DFT results

PBEsol run on orthorhombic SnO (tin oxide) (P212121, no. 19), (010) surface, 10.9 Å film finished: ionization potential (IP) = 5.12 eV; vs measured: SnO (P4/nmm): ionisation energy 4.65 eV (film, p-type, measured in air, photoelectron spectroscopy in air)
PBEsol run on beta′-Mg9Si5, substitutional Co impurity at the Mg site (4-fold site), 1 in 18 finished: DOS within ~0.4 eV of E_F = 0.298 states/eV per atom
PBEsol run on tetragonal NaLiTe (sodium lithium telluride) (P4/nmm, no. 129), (100) surface, 13.4 Å film finished: surface formation energy = 0.43 J/m^2
PBEsol run on monoclinic Pb4SSe3 (C2/m, no. 12) finished: Debye temperature from elastic wave velocities = 211.4 K
r2SCAN run on monoclinic LaO2 (lanthanum oxide) (C2/m, no. 12), (010) surface, 10.2 Å film finished: theoretical minimum direct band gap = 3.066 eV
HSE06 run on monoclinic Cd4Se3Te (Pc, no. 7), substitutional Bi impurity at the Te site, 1 in 4 (remark: doubtful: a hybrid seldom loses a moment, so this one has probably kept a false state from its start) finished: theoretical max. energy gap near E_F = 0.476 eV, theoretical energy gap between occupied and unoccupied states = 0.000 eV, cell spin magnetic moment = 0.000 μ_B, max. atomic spin moment m_s = 0.000 μ_B
r2SCAN+SOC run on Rh2AgZn3 (P4/mmm), (101) surface, 11.5 Å film finished: workfunction = 4.07 eV
LDA run on InS (R-3m), sheet, 2 layers finished: theoretical minimum direct band gap = 1.219 eV; vs measured: bulk InS (orthorhombic, Pnnm): smallest direct gap 2.58 eV (single crystal, 10 K, optical absorption)
PBEsol+DMFT run on orthorhombic CuFe2S3 (copper iron sulfide) (Pnma, no. 62), (010) surface, 9.6 Å film finished: max. long-lived d moment (PM state) = 0.991 μ_B, max. instantaneous d moment = 2.014 μ_B, quasiparticle mass enhancement factor m*/m_b = 1.912
PBEsol run on Ta2W, (110) film, about 9 Å thick ({611} on the underlying cubic axes), with Mo for the outermost W finished: workfunction = 3.75 eV
PBEsol run on monoclinic W-Ta-Mo-Ru compound WTaMoRu5 (Cm, no. 8) finished: DOS within ~0.4 eV of E_F = 0.889 states/eV per atom, G_Hill = 123.2 GPa, polycrystalline Young's modulus (Hill) = 325.5 GPa, highest Γ-point phonon frequency of the simulation cell = 256.6 1/cm, mixing energy relative to WMo2Ru5 and WTa2Ru5 in the Fmm2 structure = -1.266 meV/atom, ν_H = 0.321
WC run on awaruite (FeNi3) finished: DOS within ~0.4 eV of E_F = 0.871 states/eV per atom, spin polarization near the Fermi level = -57.73 %, max. atomic spin moment m_s = 2.843 μ_B; vs measured: ordered moment 2.99 μB (Cu3Au type, for Fe, ordered state)
r2SCAN run on trigonal Mg-Hf-Pt compound Mg2HfPt3 (10-10) (P-3m1, no. 164), 3.9 Å film finished: average nearest-neighbour interatomic distance = 2.578 Å, film thickness measured between the outermost atomic centers = 2.968 Å, min. internuclear distance = 2.515 Å
HSE06 run on MgRhZn, (001) film, about 14 Å thick (on the ordered crystal's own axes), with In for the outermost Mg finished: theoretical VBM–CBM gap = 0.00 eV
r2SCAN+rVV10 run on VPt3S8 (P-3m1), Rh substituting for Pt (site 1 of 2), 1 in 9 finished: DOS within ~0.4 eV of E_F = 0.337 states/eV per atom, spin polarization near the Fermi level = 52.61 %, cell spin magnetic moment = 3.376 μ_B, max. atomic spin moment m_s = 1.374 μ_B
r2SCAN+SOC run on hexagonal Sr-Pt-Ga compound SrPt3Ga2 (P6/mmm, no. 191), neutral Ga on the Pt site, 36-atom cell, from the pure elements (remark: doubtful: it includes the strain energy of another functional's geometry) finished: defect formation energy = 1.51 eV
EAM (force field) run on tetragonal Fe-Pt-Pd compound Fe4Pt5Pd (P4/mmm, no. 123) finished: bulk modulus B_0 = 218 GPa
r2SCAN run on orthorhombic Ta-Ir compound TaIr5 (Cmmm, no. 65), neutral Ta vacancy, 36-atom cell finished: DOS within ~0.4 eV of E_F = 0.739 states/eV per atom
r2SCAN run on monoclinic La-Rh-Ga compound La2RhGa (010) (P21/m, no. 11), 5.9 Å film finished: average nearest-neighbour interatomic distance = 2.687 Å, film thickness measured between the outermost atomic centers = 4.229 Å, min. internuclear distance = 2.506 Å
PBEsol run on monoclinic Ru-Co-Ni compound RuCo2Ni2 (100) (C2/m, no. 12), 3.6 Å film finished: total magnetic moment per atom = 0.98 μ_B/atom
HSE06 run on ZrTiI4 (zirconium titanium iodide), substitutional Ta impurity at the Zr site in a sheet, 1 in 6 (remark: doubtful) finished: ionization potential (IP) = 4.25 eV
PBEsol run on orthorhombic Sc7Co2S2 (scandium cobalt sulfide) (Imm2, no. 44), (010) surface, 6.8 Å film finished: DOS within ~0.2 eV of E_F = 1.206 states/eV per atom
optB86b-vdW run on tetragonal Hf3Zr3TiN7 (hafnium zirconium titanium nitride) (I4mm, no. 107) (remark: doubtful: it includes the strain energy of another functional's geometry) finished: formation energy per atom = -1.96 eV per atom
r2SCAN run on orthorhombic PdNi2B (palladium nickel boride) (Cmcm, no. 63), (001) surface, 13.3 Å film finished: theoretical VBM–CBM gap = 0.00 eV
PBEsol run on Ba6PtAu2P (R3) finished: DOS within ~0.4 eV of E_F = 0.766 states/eV per atom
PBEsol run on tetragonal Au-Cu compound Au2Cu3 (101) (I4/mmm, no. 139), 9.0 Å film finished: DOS within ~0.2 eV of E_F = 0.296 states/eV per atom
HSE06 run on tetragonal GdCo2B2 (gadolinium cobalt boride) (I4/mmm, no. 139) finished: theoretical VBM–CBM gap = 0.00 eV
HSE06 run on monoclinic Ag2SiSe3 (010) (P21/c, no. 14), 10.3 Å film finished: average nearest-neighbour interatomic distance = 2.364 Å, film thickness measured between the outermost atomic centers = 8.830 Å, min. internuclear distance = 2.179 Å
PET-MAD-S 1.6+D3(BJ) (machine-learned potential) run on monoclinic Hf2Se3 (hafnium selenide) (P21/m, no. 11), neutral Hf vacancy (site 1 of 2), 30-atom cell, Se-rich finished: defect formation energy = -1.69 eV
r2SCAN run on β-Nb2C (P-31m, no. 162), substitutional Cd impurity at the Nb site, 1 in 18 finished: ΔE_sub = 3.47 eV
LDA run on Cd5ZnS6 (Pm), Al substituting for Cd (site 1 of 5), 1 in 20 (remark: doubtful: it includes the strain energy of another functional's geometry) finished: ΔE_sub = 0.03 eV
PBEsol run on monoclinic BeMg5S3Te3 (Cm, no. 8) finished: electron band mass = 0.23 m_e